Q: What does DFT-r2SCAN give for the calcium manganese vanadium oxide Ca2MnV2O8 (space group C2/m)?
A: The largest local spin magnetic moment μ_spin is 2.653 μB and the energy relative to the composition-weighted average of Ca2V3O8 and Ca2Mn3O8 in their C2/m forms is -9.309 meV atom⁻¹.

Q: What does HSE03 give for the (100) surface plane of Sr2CuFeO3S (space group P4/nmm) (5.8 Å film)?
A: The largest local spin magnetic moment μ_spin is 4.036 μB.

Q: What does HSEsol give for copper molybdate-III (space group P-1) (remark: not the ground state)?
A: The largest local spin magnetic moment μ_spin is 0.763 μB.

Q: What does DFT-r2SCAN give for the point defect P_S in cesium actinium sulfide CsAcS2 (space group R-3m) (1 in 14) (remark: doubtful)?
A: The largest local spin magnetic moment μ_spin is 0.663 μB.

Q: What does optPBE-vdW give for the point defect V_I^0 (site 1 of 2) in NbOBrI2 (space group C2) (30-atom cell) (remark: doubtful: differences from other cells or methods may come from unequal k-meshes, smearings or other settings)?
A: The largest local spin magnetic moment μ_spin is 0.318 μB.

Q: What does DFT-HSE06 give for Sr4RuFe3O12 (space group P4/mmm)?
A: The largest local spin magnetic moment μ_spin is 4.048 μB.

Q: What does DFT-PBEsol give for the (010) surface plane of MnSbS2Cl (space group Pnma) (3.8 Å film) (remark: not the ground state)?
A: The largest local spin magnetic moment μ_spin is 4.205 μB.

Q: What does DFT-r2SCAN give for a freestanding sheet of copper(II) tetracyanoborate?
A: The largest local spin magnetic moment μ_spin is 0.755 μB.

Task: estimate the DFT-HSE06 result for the (010) surface of K2VCl3F (space group Immm) (4.9 Å film) (remark: not the ground state).
Answer: largest local spin magnetic moment μ_spin 2.413 μB

Task: estimate the DFT-PBEsol result for the point defect Re_Si in silica (space group P6_322) (25% Re) (remark: doubtful: differences from other cells or methods may come from unequal k-meshes, smearings or other settings).
Answer: largest local spin magnetic moment μ_spin 0.479 μB

Q: What does HISS give for Mn4Fe2PtNi3 (space group P4mm)?
A: The largest local spin magnetic moment μ_spin is 3.947 μB.

Task: estimate the DFT-PBEsol result for double perovskite Pb2CoTeO6 (space group C2/m).
Answer: largest local spin magnetic moment μ_spin 2.478 μB
As measured, Pb2CoTeO6 (monoclinic ordered double perovskite, P21/c) has an ordered moment of 2.43 μB (for Co, 5 K, neutron powder diffraction).

Task: estimate the r2SCAN+rVV10 result for the (010) surface plane of iron(II) niobate (space group C2/m) (5.6 Å film).
Answer: largest local spin magnetic moment μ_spin 3.518 μB

Q: What does DFT-PBEsol give for manganese gallium selenide (space group I-4)?
A: The largest local spin magnetic moment μ_spin is 4.185 μB.
Measurements on MnGa2Se4 (I-4) find an ordered moment of 4.8 μB (for Mn, neutron powder diffraction at 4.2 and 3 K).

Task: estimate the DFT-r2SCAN result for the point defect As_O in yttrium copper oxide YCu2O4 (space group C2/c) (1 in 16).
Answer: largest local spin magnetic moment μ_spin 0.621 μB

Task: estimate the mBEEF result for the point defect Se_Al in chalcopyrite copper aluminum disulfide (1 in 8).
Answer: largest local spin magnetic moment μ_spin 0.198 μB

Q: What does DFT-r2SCAN give for the (100) surface of Fe3Pt4Ni2 (space group C2/m) (11.8 Å film) (remark: doubtful: the result may have an error that comes from the set-up or the analysis)?
A: The largest local spin magnetic moment μ_spin is 3.387 μB.

Task: estimate the mBEEF result for manganese tetrachloride (space group P2/c).
Answer: largest local spin magnetic moment μ_spin 2.907 μB

Task: estimate the DFT-HSE06 result for inverse Heusler Fe2CoSi.
Answer: largest local spin magnetic moment μ_spin 3.011 μB

Q: What does DFT-PBEsol give for double perovskite Ba2DySbO6?
A: The largest local spin magnetic moment μ_spin is 4.819 μB.

Task: estimate the DFT-PBEsol result for a (110) film of Mg2Sc2MnS6 (about 10 Å thick (on the ordered crystal's own axes), with Se for the outermost S).
Answer: largest local spin magnetic moment μ_spin 4.172 μB

Q: What does DFT-PBEsol give for the point defect F_O (4-fold site) in scandium hafnium niobium oxide ScHf2NbO8 (space group C2) (1 in 16) (remark: doubtful: the result may have an error that comes from the set-up or the analysis)?
A: The largest local spin magnetic moment μ_spin is 0.380 μB.

Q: What does LDA+U give for NiRe2O8 (space group P-3m1)?
A: The largest local spin magnetic moment μ_spin is 1.688 μB.

Task: estimate the r2SCAN+rVV10 result for the point defect Tc_Cl^0 in cobalt technetium chloride CoTcCl6 (space group P-31m) (24-atom cell).
Answer: largest local spin magnetic moment μ_spin 2.559 μB